{"compound": "PbSnSrBaO6", "space_group": "No. 25", "method": "SevenNet-0 (machine-learned potential)", "lowest optical phonon at the zone centre (negative if imaginary) [cm⁻¹]": -123.0}
{"compound": "Ho5Ni2Bi", "space_group": "I4/mcm", "method": "PBE", "volume [Å³/atom]": 24.6}
{"compound": "CaSr3Se4", "space_group": "No. 65", "method": "PET-OMAD-S+D3(BJ) (machine-learned potential)", "shear modulus (Hill average) [GPa]": 30.35, "Young's modulus (Hill average) [GPa]": 75.70}
{"compound": "ZrHf", "space_group": "No. 221", "method": "PET-OMat-S (machine-learned potential)", "remark": "without LO-TO splitting", "highest zone-center phonon [cm-1]": 149}
{"compound": "TiLaNO2", "space_group": "No. 51", "method": "HSE06", "calculated band gap [eV]": 1.80}
{"compound": "ZnCdTe2", "space_group": "No. 166", "method": "PBEsol", "density of states within about 0.2 eV of the Fermi level [states/eV per atom]": 0.439, "mean Fermi velocity [10⁵ m/s]": 5.516}
{"compound": "cubic strontium stannate", "space_group": "No. 221", "method": "PBEsol", "volume [Å³/atom]": 13.4, "expt.": "SrSnO3 (Pnma): volume 13.13 Å³/atom (diffraction)"}
{"compound": "TaLaSr2O6", "space_group": "No. 25", "system": "under 2 GPa pressure", "method": "r2SCAN", "remark": "doubtful", "hole mass (harmonic mean over directions) [m_e]": 2.889}
{"compound": "Co2MoTi3", "space_group": "No. 42", "system": "uniaxial strain ε = +2% along [100]", "method": "PBE", "longest distance from Mo to its first shell of neighbours [Å]": 3.180, "mean transverse strain [%]": -0.554}
{"compound": "Cs2O", "space_group": "Pnnm", "method": "PBEsol", "energy relative to the R-3m structure [meV/atom]": 67.07}
{"compound": "PbHfBa2O6", "space_group": "No. 123", "method": "SevenNet-0 (machine-learned potential)", "bulk modulus [GPa]": 124}
{"compound": "Cu3Ni2", "space_group": "No. 166", "method": "PBEsol", "magnetic moment [μB/atom]": 0.13}
{"compound": "PdRuSi4", "space_group": "No. 123", "method": "PET-OMat-S (machine-learned potential)", "elastic constant C44 [GPa]": 23.83}
{"compound": "iron platinum (FePt)", "space_group": "No. 166", "method": "PBEsol", "volume [Å³/atom]": 13.5, "expt.": "FePt (P4/mmm): volume 13.80 Å³/atom (diffraction)"}
{"compound": "AlAu", "space_group": "No. 65", "method": "PBEsol", "volume [Å³/atom]": 16.4}
{"compound": "Hf2SnSiO8", "space_group": "I-4m2", "method": "r2SCAN+D3(BJ)-ATM", "remark": "doubtful", "hole mass (harmonic mean over directions) [m_e]": 3.913}
{"compound": "Cd2Rh", "space_group": "No. 123", "system": "(001)-plane biaxial strain: +1.6%", "method": "WC", "volume [Å³/atom]": 20.7}
{"compound": "TaNb2CN2", "space_group": "P-6m2", "system": "+1.5% biaxial strain in the (0001) plane", "method": "PBEsol", "strain normal to the (0001) plane [%]": -0.466}
{"compound": "Na2H4NiSe2O10", "space_group": "No. 2", "system": "(100)-plane biaxial strain: +1%", "method": "PBE", "remark": "doubtful: the differences between the cells may be largely numerical noise or rounding", "electron effective mass [m_e]": 4.48}
{"compound": "Cu5Ni2", "space_group": "No. 12", "method": "PBEsol", "density of states within about 0.2 eV of the Fermi level [states/eV per atom]": 0.590}
{"compound": "Fe2RuBiO6", "space_group": "No. 146", "method": "PET-OMat-S (machine-learned potential)", "remark": "not the ground state", "volume [Å³/atom]": 12.0}
{"compound": "calcium zirconium oxide (CaZrO3)", "space_group": "No. 8", "system": "(010)-plane biaxial strain: -1.6%", "method": "r2SCAN", "lattice constant a [Å]": 13.86, "lattice constant b [Å]": 3.405, "lattice constant c [Å]": 8.320, "density [g/cm³]": 4.629, "mean distance to the nearest neighbour [Å]": 2.088, "shortest distance from Zr to its first shell of neighbours [Å]": 1.941, "expt.": "unstrained CaZrO3 (perovskite type, Pnma): density 4.621 g/cm³ (X-ray cell volume)"}
{"compound": "cubic GaMn3", "space_group": "No. 225", "method": "r2SCAN", "remark": "not the ground state", "magnetic moment [μB/atom]": 1.52, "expt.": "GaMn3 (cubic D0_3, Fm-3m): saturation moment per atom 0.133 μB (film, 300 K, on V-buffered MgO, possible atomic disorder)"}
{"compound": "NbTa3N4O4", "space_group": "No. 8", "method": "PBEsol", "calculated smallest direct gap [eV]": 2.196}
{"compound": "AlGa2ScO6", "space_group": "No. 146", "system": "(0001)-plane biaxial strain: +3%", "method": "GW (G0W0 from PBE)", "calculated band gap [eV]": 4.73}
{"compound": "W4Se5Te3", "space_group": "No. 156", "system": "uniaxial strain ε = -1% along [1-100]", "method": "PBE+D3(BJ)", "hole mass (harmonic mean over directions) [m_e]": 1.044, "energy relative to the unstrained cell [meV/atom]": 1.287, "uniaxial stress, positive in tension [GPa]": -1.823}
{"compound": "sulphur (S)", "space_group": "No. 152", "method": "PBE", "remark": "doubtful: it relaxed to a cell whose proportions differ from the given one's by over 8%", "shear modulus (Hill average) [GPa]": 4.62, "Young's modulus (Hill average) [GPa]": 11.53, "elastic constant C11 [GPa]": 3.04, "elastic constant C12 [GPa]": 0.98, "elastic constant C13 [GPa]": 2.20, "expt.": "S (Fddd): Young's modulus 19.4 GPa; S (orthorhombic, Fddd): shear modulus 5.3 GPa (single crystal, 298 K, isotropic aggregate value)"}
{"compound": "fluorite-type cobalt disilicide", "space_group": "No. 225", "method": "SCAN", "lowest optical phonon at the zone centre (negative if imaginary) [cm⁻¹]": 326.9}
{"compound": "ZnCaCl4", "system": "nanosheet", "method": "HSE06@PBE", "ionization potential [eV]": 8.99}
{"compound": "VTaN2", "space_group": "No. 123", "system": "at the lattice parameters of TaNbN2", "method": "PBE", "calculated band gap [eV]": 0.00}
{"compound": "MnCoC2O6", "space_group": "R-3", "system": "-1.5% biaxial strain in the (0001) plane", "method": "PBE", "magnetic moment [μB/atom]": 0.20}
{"compound": "brannerite-type manganese metavanadate", "system": "-3% biaxial strain in (010), no Poisson relaxation", "method": "PET-OMat-S (machine-learned potential)", "energy relative to the unstrained cell [meV/atom]": 12.42, "mean in-plane stress, positive in tension [GPa]": -6.399}